bond-order (force field) predicts that zinc-blende CdTe [F-43m] has a Hill shear modulus of 15.75 GPa, a Young's modulus E in the Hill approximation of 41.38 GPa, an E − E<sub>WZ</sub> of 0.00 meV atom⁻¹, a VRH Poisson's ratio of 0.314, a polycrystalline longitudinal elastic wave velocity v<sub>l</sub> of 3.149 km s⁻¹ and a transverse wave speed c<sub>T</sub> in a polycrystalline solid of 1.641 km s⁻¹. In experiments on it, the shear modulus is 14.2 GPa, the Young's modulus is 36.5 GPa (polycrystal, 298 K, hot-pressed), the Poisson's ratio is 0.41 (zincblende), the longitudinal speed of sound is 3.08 km/s and the transverse speed of sound is 1.7 km/s (zincblende, 300 K). AM05 gives Na2Hf2O5 [P4/mmm] (remark: doubtful: it includes the strain energy of another functional's geometry) an E<sub>form</sub> of -2.71 eV per atom. DFT-PBE predicts that ordered MnS<sub>0.5</sub>Se<sub>0.5</sub> [R-3m] (AFM, alternating (0001) planes) has a magnetization M of 0.00 Bohr magnetons per atom. DFT-r2SCAN predicts that Hf<sub>4</sub>Cr<sub>2</sub>BN [P-3m1] (remark: doubtful: it includes the strain energy of another functional's geometry) has an E<sub>form</sub> of -0.37 eV per atom. DFT-PBE predicts that ordered Hg<sub>0.5</sub>Zn<sub>0.5</sub>Te [P-4m2] (remark: without LO-TO splitting) has a highest optical phonon frequency at Γ of 157 1/cm. rev-vdW-DF2 predicts that lonsdaleite germanium (+3% [11-20] uniaxial strain, lateral dimensions fixed) has a strain energy of 7.422 meV atom⁻¹ and a uniaxial stress (tension positive) of 3.241 GPa. DFT-r2SCAN gives manganese selenide (MnSe) [P6<sub>3</sub>/mmc] (remark: not the ground state; doubtful: it relaxed to a cell whose proportions differ from the given one's by over 8%) a volume per atom of 20.7 Å³/atom. In experiments on MnSe (P63mc), the volume is 24.70 Å³/atom (diffraction). DFT-PBEsol gives a 2D form of CoBrCl a unit-cell edge length a of 3.557 Å, a lattice constant b of 6.035 Å, a mean nearest-neighbor separation of 2.429 Å, a vertical height h between the lowest and highest atoms of 2.991 Å, a min. Cl–1NN distance of 2.378 Å and a maximum distance from Cl to its first-shell neighbors of 2.397 Å. PBE+U predicts that KLuMn<sub>2</sub>F<sub>8</sub> [I422] has an E<sub>form</sub> of -3.46 eV per atom. DFT-PBE predicts that HfGeSi<sub>2</sub>O<sub>8</sub> [I-4m2] has an E<sub>form</sub> of -2.43 eV per atom. PBE+rVV10L gives InGa3Se4 [P3m1] a harmonic mean of the directional hole effective masses of 0.158 m_e. DFT-PBEsol gives Ti<sub>2</sub>NiSi<sub>6</sub> [I4/mmm] a theoretical bandgap of 0.00 eV. EAM (force field) gives Mo<sub>4</sub>Ag [Fmmm] a volume per atom of 16.1 Å³/atom. DFT (LDA) gives silica (SiO<sub>2</sub>) [I4<sub>1</sub>/amd] a theoretical bandgap of 6.49 eV. Experimentally, SiO2 (quartz, P3121) has a band gap of 9.0 eV (approximate). rev-vdW-DF2 gives PbSnO2 [P4mm] (+2.4% biaxial strain in the (001) plane) a strain energy of 8.442 meV atom⁻¹ and a direction-averaged in-plane stress σ<sub>ip</sub> (positive for tension) of 2.986 GPa. DFT-r2SCAN predicts that hafnium diselenide (HfSe<sub>2</sub>) [P2<sub>1</sub>/c] (remark: without LO-TO splitting) has a highest optical phonon frequency at Γ of 245 1/cm. DFT-r2SCAN gives Be4TeSe3 [P-43m] a m<sub>e</sub>* of 0.32 m_e. PW91 predicts that BaFe<sub>2</sub>P<sub>2</sub> [I4/mmm] ((100) biaxial strain, ε = -3%) has an average DOS within approximately ±0.2 eV of the Fermi level of 0.471 states/eV per atom. DFT (LDA) gives KYGa<sub>2</sub>Sb<sub>2</sub> [Pmm2] an average DOS within approximately ±0.2 eV of the Fermi level of 0.366 states/eV per atom. PET-MAD-S 1.6 (machine-learned potential) gives a 2D form of MoSeTe an average two-dimensional elastic modulus E<sub>2D</sub> of 90.58 N/m. DFT-r2SCAN predicts that Mn<sub>6</sub>FePd [Pm-3] (remark: not the ground state) has a spin polarisation near the Fermi level of -64.43 % and a largest on-site spin moment of 3.752 μ_B. DFT (LDA) gives rutile zinc fluoride ((001) biaxial strain, ε<sub>∥</sub> = +2.4%, ε<sub>⊥</sub> = 0) a m<sub>e</sub>* of 0.42 m_e. PET-OMAD-S (machine-learned potential) gives filled skutterudite LaRu<sub>4</sub>P<sub>12</sub> ((111) biaxial strain, ε = -1.6%) a volume per atom of 14.9 Å³/atom. DFT-PBE predicts that CaGaAl2As [P3m1] (-3% uniaxial strain along [0001]) has a volume per atom of 22.1 Å³/atom. HSEsol predicts that Cu2S [Fm-3m] has a theoretical E<sub>g</sub>^dir of 0.335 eV. In the lab, Cu2S (monoclinic low chalcocite, P21/c) shows a smallest direct gap of 1.47 eV (nanostructure, film, UV-visible reflectance). DFT-PBE gives Ta<sub>2</sub>NbN<sub>3</sub> [P-62m] a lowest zone-center optical phonon frequency (negative if imaginary) of 179.0 1/cm. DFT-PBEsol predicts that hexagonal LaBr3 [P63/m] (+1.2% biaxial strain in the (0001) plane) has a strain energy of 0.763 meV atom⁻¹ and a direction-averaged in-plane stress σ<sub>ip</sub> (positive for tension) of 0.370 GPa. PBE+D3(BJ) predicts that 1T-tin disulfide (-3.6% [1-100] uniaxial strain, lateral dimensions fixed) has a mean nearest-neighbor separation of 2.540 Å, a min. Sn–1NN distance of 2.540 Å and a maximum distance from Sn to its first-shell neighbors of 2.577 Å. DFT-r2SCAN gives Al<sub>2</sub>GeSiO<sub>7</sub> [Cm] ((001) biaxial strain, ε = +0.5%) (remark: doubtful) a harmonic mean of the directional hole effective masses of 2.020 m_e. MACE-MPA-0 (machine-learned potential) predicts that MnFeNi<sub>6</sub> [P4/mmm] has a volume per atom of 11.3 Å³/atom. DFT-PBE predicts that ThCr2Si2-type LaCo<sub>2</sub>Si<sub>2</sub> has a volume per atom of 16.2 Å³/atom. Experimentally, it has a volume of 16.27 Å³/atom (diffraction). PBEsol+D3 gives Al2CS [P3m1] a m<sub>e</sub>* of 0.37 m_e.